DFT results

PBEsol predicts that Zn2CaSb2 [P-3m1, No. 164] ((0001) biaxial strain, ε = -0.5%) has an electronic DOS in a window of about ±0.2 eV centered on the Fermi energy of 0.041 states/eV per atom, an E(ε) − E(0) of 0.383 meV/atom and an average in-plane normal stress (+ tensile, − compressive) of -0.531 GPa. rSCAN gives K2Te [Fm-3m] a volume of 45.2 Å³/atom. Measurements on it find a volume of 45.15 Å³/atom (diffraction). AM05 predicts that MoP [P-6m2] (at 6 GPa) has a volume of 13.7 Å³/atom. As measured, MoP (P-6m2) at ambient pressure has a volume of 14.35 Å³/atom (diffraction). r2SCAN gives HfSiO [P4/nmm, No. 129] an electronic DOS in a window of about ±0.2 eV centered on the Fermi energy of 0.157 states/eV per atom. LDA gives In2SbP [P-4m2, No. 115] a volume of 28.7 Å³/atom. r2SCAN predicts that SbIn [Pm-3m, No. 221] (fixed RhIn cell) has a calculated band gap Eg of 0.00 eV. Experiment gives unstrained SbIn (zinc blende, F-43m) a band gap of 0.24 eV. LDA predicts that PbCdO3 [R-3c, No. 167] has a volume of 13.9 Å³/atom. PBE gives AlNi [P-6m2, No. 187] a calculated band gap Eg of 0.00 eV. Experimentally, AlNi (CsCl structure, Pm-3m) has a band gap of 0 eV (metallic, no gap). PW91 gives α-Sn [Fd-3m, No. 227] ((110) biaxial strain, ε = +2.25%) a volume of 38.0 Å³/atom. Measurements on unstrained Sn (Fd-3m) find a volume of 34.19 Å³/atom (diffraction). PBEsol gives Mg2ZnO3 [I4/mmm] (+1.5% biaxial strain in the (001) plane) a volume of 9.7 Å³/atom. PBEsol predicts that rutile-type OsO2 (+3% equibiaxial strain in (001), other strain components zero) has an electronic DOS in a window of about ±0.2 eV centered on the Fermi energy of 0.582 states/eV per atom, a Drude plasma energy ħω_p averaged over directions of 3.312 eV, a ħω_p,ab of 3.275 eV, an intraband plasma frequency ωp (E ∥ c) of 3.385 eV, a direction-averaged ρλ of 13.70 10⁻¹⁶ Ω m² and a resistivity–mean free path product in the basal plane of 14.27 10⁻¹⁶ Ω m². MEAM (force field) predicts that Cu3Au-type Cu3Pd ((001) biaxial strain, ε = +1.6%) has an E(ε) − E(0) of 2.350 meV/atom and an average in-plane normal stress (+ tensile, − compressive) of 1.885 GPa. PBE gives SnTiMg2O6 [R3, No. 146] a longitudinal sound velocity vl (polycrystalline) of 7.293 km/s, a polycrystalline transverse sound velocity of 4.009 km/s and a Debye temperature from elastic constants of 595.8 K. PBEsol gives MgZnO2 [P-6m2] (+1% uniaxial strain along [1-100]) a calculated band gap Eg of 1.19 eV. In experiments on Mg0.5Zn0.5O (alloy), the band gap is 4.5 eV (film, metastable solid solution). GFN1-xTB (tight binding) predicts that B2NP [I-42d, No. 122] ((110) biaxial strain, ε = +0.5%) has an electron effective mass m* of 0.69 m_e. PBEsol predicts that Ru4Ti3Sc [Im-3m, No. 229] has a density of 8.481 g cm⁻³, a mean distance to the closest neighbouring atom of 2.661 angstrom, a cell parameter a of 6.146 angstrom, an average nearest-neighbor distance around Sc (CN = 8) of 2.661 angstrom and an average nearest-neighbor distance around Ti (CN = 8) of 2.661 angstrom. r2SCAN predicts that ZnTe [R3m, No. 160] has a volume of 28.2 Å³/atom. When ZnTe (F-43m) is measured, the volume is 28.22 Å³/atom (diffraction). LDA gives rock-salt SrSe [Fm-3m, No. 225] a volume of 28.9 Å³/atom. In experiments on it, the volume is 30.23 Å³/atom (diffraction). PET-OMAD-S (machine-learned potential) gives AlGaAs2 [R-3m, No. 166] a volume of 18.4 Å³/atom. LDA gives NaCl-type ScAs a ν (Hill average) of 0.248, a longitudinal sound velocity vl (polycrystalline) of 5.898 km/s, a polycrystalline transverse sound velocity of 3.415 km/s and a Debye temperature from elastic constants of 420.6 K. LDA predicts that C [Fd-3m, No. 227] has a bulk modulus B of 464 GPa. When it is measured, the bulk modulus is 433 GPa (diamond). PBE gives rock-salt PbSe [Fm-3m] (+3.6% uniaxial strain along [001], other dimensions held) a hole effective mass (harmonic mean over directions) of 0.139 m_e, an E(ε) − E(0) of 11.69 meV/atom and an axial stress under uniaxial loading (tensile positive) of 3.289 GPa. Measurements on unstrained PbSe (Fm-3m) find a hole mass of 0.34 m_e (weighted average). PBEsol gives B2 AlCo ((111) biaxial strain, ε = +0.75%) an electronic DOS in a window of about ±0.2 eV centered on the Fermi energy of 0.430 states/eV per atom, a mean Fermi speed of 3.158 10⁵ m/s, a Drude plasma energy ħω_p averaged over directions of 4.008 eV, a ħω_p,ab of 3.994 eV, an intraband plasma frequency ωp (E ∥ c) of 4.037 eV and a direction-averaged ρλ of 16.83 10⁻¹⁶ Ω m². PET-MAD-S 1.6+D3(BJ) (machine-learned potential) gives TiSiC2 [R3m, No. 160] (+2% equibiaxial strain in (0001), other strain components zero) an E(ε) − E(0) of 12.71 meV/atom and an average in-plane normal stress (+ tensile, − compressive) of 8.361 GPa. PBEsol gives simple cubic Bi a Voigt–Reuss–Hill shear modulus of 19.37 GPa, an E_Hill of 51.88 GPa, an ω_max(Γ) of the simulation cell of 65.30 cm^-1 and a ν (Hill average) of 0.339. As measured, Bi (R-3m) has a shear modulus of 12 GPa and a Poisson's ratio of 0.33 (isotropic). As measured, Bi (rhombohedral, R-3m) has a Young's modulus of 32 GPa. MS2 gives cubic CsCdCl3 [Pm-3m] a calculated band gap Eg of 2.25 eV. When CsCdCl3 (P63/mmc) is measured, the optical gap is 4.75 eV (optical absorption). PBEsol gives Ti2Mo3 [R-3m] an electronic DOS in a window of about ±0.2 eV centered on the Fermi energy of 0.940 states/eV per atom, a Drude plasma energy ħω_p averaged over directions of 4.362 eV, an intraband plasma frequency ωp (E ∥ c) of 4.800 eV, a direction-averaged ρλ of 10.70 10⁻¹⁶ Ω m², a resistivity–mean free path product in the basal plane of 11.46 10⁻¹⁶ Ω m² and a ρ0 × λ (∥ c) of 9.450 10⁻¹⁶ Ω m². Stillinger-Weber (force field) gives Hg2TeSe [P-4m2] a volume of 30.8 Å³/atom. PBE predicts that CuAu-ordered Ga2AsP has a calculated band gap Eg of 0.75 eV. When Ga2AsP (alloy, F-43m) is measured, the band gap is 2.0 eV (300 K). PBEsol gives half-Heusler ZnLiN (external pressure of 15 GPa) a volume of 8.6 Å³/atom. Measurements on ZnLiN (F-43m) at ambient pressure find a volume of 9.67 Å³/atom (diffraction). HSE06@PBE gives antifluorite PtK2Cl6 a calculated direct gap Eg,dir of 3.119 eV. PBEsol predicts that AlAgO2 [P63/mmc, No. 194] has an elastic modulus C33 of 499.0 GPa, an elastic modulus C44 of 20.10 GPa and a ν (Hill average) of 0.333.